Simulation summary

DFT (r2SCAN) predicts that ScBiAl2O6 [R32] has a direction-averaged hole mass m_h (harmonic mean) of 1.268 m0.
DFT-PBE gives YHF [F-43m] (at 12 GPa) a DOS near E_F (about ±0.2 eV) of 0.377 states/eV per atom and an average v_F of 4.669 10⁵ m/s.
DFT (r2SCAN) gives Ti5Pt3Si8 [Pm] a DOS near E_F (about ±0.4 eV) of 0.478 states/eV per atom.
DFT-PBE predicts that GaS [I4/mcm] has an average volume per atom of 21.8 A^3/atom. When GaS (P63/mmc) is measured, the volume is 21.57 Å³/atom (diffraction).